Cs2Co3S4 (Ibam): calculated and measured properties

Volume: experiment: 24.73 Å³/atom (diffraction) | calculated: DFT-r2SCAN 24.56 Å³/atom; r2SCAN+rVV10 23.88 Å³/atom